HSE predicts that ordered GaP0.4As0.6 in Cm (external pressure of 6 GPa) has a theoretical min. direct gap of 2.349 eV. When GaP0.4As0.6 (alloy, F-43m) at ambient pressure is measured, the band gap is 1.91 eV (300 K).

evGW@r2SCAN predicts that CaN2Cl2 in C2/m (+0.8% biaxial strain in the (001) plane) has a theoretical min. direct gap of 11.09 eV.

GGA-PBEsol predicts that Cs2ThAu2Se4 in C2/m (constrained to the Rb2ThAu2Se4 lattice) has a theoretical min. direct gap of 0.655 eV.

WC predicts that Cu2CdHfS2Se2 in Fmm2 has a theoretical min. direct gap of 1.153 eV.

HSEsol predicts that half-Heusler ScAuSn in F-43m (external pressure of 8 GPa) has a theoretical min. direct gap of 1.919 eV.

HSE predicts that Li3AsSe4 in P-43m has a theoretical min. direct gap of 1.194 eV.

TASK gives RbGeP in R3m a theoretical min. direct gap of 1.825 eV.

SCAN gives Ga2CS in P-4m2 (constrained to the Al2CS lattice) a theoretical min. direct gap of 2.260 eV.

GGA-PBEsol predicts that AcKSe2 in R-3m (-3% biaxial strain in the (0001) plane, other dimensions held) has a theoretical min. direct gap of 2.363 eV.

r²SCAN predicts that CaO has a theoretical min. direct gap of 4.564 eV. Experimentally, CaO (Fm-3m) has a smallest direct gap of 6.88 eV (NaCl structure, 2 K, at X).

HSE gives Ga2Al2BAs5 in R3m (biaxial ε∥ = +1.5%, (10-10) plane) a theoretical min. direct gap of 0.735 eV, an E(ε) − E(0) of 5.100 meV/atom and a mean in-plane stress (negative in compression) of 2.535 GPa.

M06-2X gives rhombohedral Ca3SiO5 (ε_[0001] = -0.5%, uniaxial) a theoretical min. direct gap of 7.058 eV.

PBE0-1/3+SOC predicts that ordered KNa0.5Li0.5ZnO2 in Cm (constrained to the Rb2NaLiZn2O4 lattice) has a theoretical min. direct gap of 4.545 eV.

DD-r2SCANH gives ScInS3 in P2_1/m a theoretical min. direct gap of 3.341 eV.

DD-r2SCANH predicts that Hf3TiRh4As4 in P-43m has a theoretical min. direct gap of 1.356 eV.

DD-RSH-CAM+SOC predicts that Ba2Cu3AgO4 in C2/m (ε_[010] = +1%, uniaxial) has a theoretical min. direct gap of 3.610 eV.

GGA-PBEsol predicts that Na4AuIBrCl in P2/m has a theoretical min. direct gap of 2.353 eV.

HSE predicts that NbRhSn half-Heusler (ε_[111] = -0.75%, uniaxial) has a theoretical min. direct gap of 1.524 eV.

GW (G₀W₀@r2SCAN) predicts that Ag2CdGeTe2Se2 in C2 (biaxial ε∥ = -1.5%, (100) plane) has a theoretical min. direct gap of 0.647 eV.

HISS gives ScNbO4 in C2/m a theoretical min. direct gap of 6.134 eV. When ScNbO4 (monoclinic wolframite-type, P2/c) is measured, the band gap is 4.8 eV (powder, UV-vis diffuse reflectance).

HSE gives ordered Ga0.75Al0.25Sb0.25P0.75 in Pm (constrained to the Ga3AlSbAs3 lattice) a theoretical min. direct gap of 0.798 eV.

HISS gives TiMnCoSn in F-43m (+3% biaxial strain parallel to (001), zero out-of-plane strain) a theoretical min. direct gap of 1.756 eV, an E(ε) − E(0) of 35.18 meV/atom and a mean in-plane stress (negative in compression) of 13.11 GPa.

GGA-PBEsol gives Ta2MoO8 in Cmm2 a theoretical min. direct gap of 1.622 eV.

vdW-DF-cx gives RbK4AuSb2 in R-3m a theoretical min. direct gap of 1.263 eV.

HSE predicts that rock-salt MgSe in Fm-3m (-1.5% uniaxial strain along [111]) has a theoretical min. direct gap of 3.497 eV. Measurements on unstrained MgSe (zinc blende, F-43m) find a band gap of 4.05 eV (300 K).

MS1 predicts that Y2CS in R3m (biaxial ε∥ = -0.75%, (11-20) plane) has a theoretical min. direct gap of 0.682 eV.

HSE predicts that Sr2SnO4 in P2_1/m (constrained to the Sr2GeO4 lattice) has a theoretical min. direct gap of 4.438 eV. Experiment gives unstrained Sr2SnO4 (Cmce) an optical gap of 4.6 eV (roughly, at an unstated temperature, by optical absorption).

B3LYP gives FrCsPb2F6 in Fm-3m (biaxial ε∥ = -1.6%, (111) plane) a theoretical min. direct gap of 4.400 eV, an E(ε) − E(0) of 1.950 meV/atom and a mean in-plane stress (negative in compression) of -0.814 GPa.

CAM-B3LYP gives ordered Ge0.6Si0.4 in R-3m (biaxial ε∥ = +3%, (0001) plane) a theoretical min. direct gap of 3.119 eV, an E(ε) − E(0) of 24.92 meV/atom and a mean in-plane stress (negative in compression) of 5.823 GPa.

DFT-LDA gives BeHg3TeS3 in R3m a theoretical min. direct gap of 0.338 eV.

HSE gives ordered In0.5Al0.5N in R-3m (external pressure of 6 GPa) a theoretical min. direct gap of 3.776 eV. Experiment gives In0.5Al0.5N (alloy, wurtzite, P63mc) an optical gap of 2.56 eV (film, sputtered on sapphire, degenerate n-type 10^20-10^21 cm-3, Burstein-Moss shifted).

LDA (VWN) predicts that LaTeCl in P6_3mc has a theoretical min. direct gap of 2.236 eV.